DFT results

When Nb2AuB2 (Cmmm) is calculated with r²SCAN, the mass per unit volume is 10.56 g/cc, the mean NN distance is 2.193 Å, the a-axis lattice constant is 3.052 Å, the unit cell dimension b is 12.73 Å, the lattice constant c is 3.272 Å and the average of the 6 shortest interatomic distances from the Nb site is 2.400 Å.

When Rb2ZnCl2Br2 (I4/mmm) is calculated with r²SCAN, the mass per unit volume is 3.664 g/cc, the mean NN distance is 2.783 Å, the a-axis lattice constant is 5.043 Å, the lattice constant c is 16.65 Å and the average of the 6 shortest interatomic distances from the Zn site is 2.539 Å.

When TlCuHfSe3 (Cmcm) is calculated with PBEsol, the mass per unit volume is 8.361 g/cc, the mean NN distance is 2.591 Å, the a-axis lattice constant is 3.782 Å, the unit cell dimension b is 14.40 Å, the lattice constant c is 9.971 Å and the average of the 12 shortest interatomic distances from the Tl site is 3.434 Å. As measured, it has a = 3.831, b = 14.409, c = 10.124 Å (single crystal, single-crystal X-ray diffraction, on the paper's own axes).

We ran r²SCAN on Na2O (Pnma) and found that its mass per unit volume is 2.676 g/cc, its mean NN distance is 2.333 Å, its a-axis lattice constant is 6.014 Å, its unit cell dimension b is 3.656 Å, its lattice constant c is 6.996 Å and its average distance from the Na site to its first coordination shell is 2.374 Å. As measured, Na2O (Fm-3m) has a density of 2.36 g/cm³.

When CdPb2SSe2 (Cmc21) is calculated with r²SCAN, the mass per unit volume is 7.028 g/cc, the mean NN distance is 2.687 Å, the a-axis lattice constant is 17.33 Å, the unit cell dimension b is 6.223 Å, the lattice constant c is 6.280 Å and the average distance d_avg from Cd to the 4 nearest atoms is 2.652 Å.

We ran r²SCAN on MgHgTe2 (Pmn21) and found that its mass per unit volume is 5.753 g/cc, its mean NN distance is 2.811 Å, its a-axis lattice constant is 4.625 Å, its unit cell dimension b is 7.924 Å, its lattice constant c is 7.562 Å and its average of the 4 shortest interatomic distances from the Hg site is 2.847 Å.

When Li2CaMgBrCl5 (P1) is calculated with r²SCAN, the mass per unit volume is 2.489 g/cc, the mean NN distance is 2.519 Å, the a-axis lattice constant is 6.504 Å, the unit cell dimension b is 6.548 Å, the lattice constant c is 7.037 Å and the average distance d_avg from Cl to the 4 nearest atoms is 2.626 Å.

We ran r²SCAN on Ti2Ru4AgAl3 (P4mm) and found that its mass per unit volume is 7.968 g/cc, its mean NN distance is 2.592 Å, its a-axis lattice constant is 3.047 Å, its lattice constant c is 15.46 Å and its average of the 14 shortest interatomic distances from the Ag site is 2.969 Å.

We ran r²SCAN on TaAl2W3 (P4/mmm) and found that its mass per unit volume is 13.83 g/cc, its mean NN distance is 2.734 Å, its a-axis lattice constant is 3.325 Å, its lattice constant c is 8.542 Å and its average of the 8 shortest interatomic distances from the Al site is 2.721 Å.

We ran r²SCAN on TiNiGe (P-6m2) and found that its mass per unit volume is 7.260 g/cc, its mean NN distance is 2.469 Å, its a-axis lattice constant is 4.036 Å, its lattice constant c is 2.906 Å and its average of the 3 shortest interatomic distances from the Ni site is 2.330 Å. When TiNiGe (NiTiSi type, Pnma) is measured, the density is 7.11 g/cm³ (293 K, X-ray density, X-ray diffraction).

When Cu5InF8 (I-4) is calculated with PBEsol, the mass per unit volume is 5.471 g/cc.

When Cd3HgZn2Te3Se3 (Cm) is calculated with HSE06, the mass per unit volume is 5.943 g/cc, the mean NN distance is 2.600 Å, the a-axis lattice constant is 19.21 Å, the unit cell dimension b is 4.396 Å, the lattice constant c is 8.748 Å and the conventional-cell β is 103.0 °.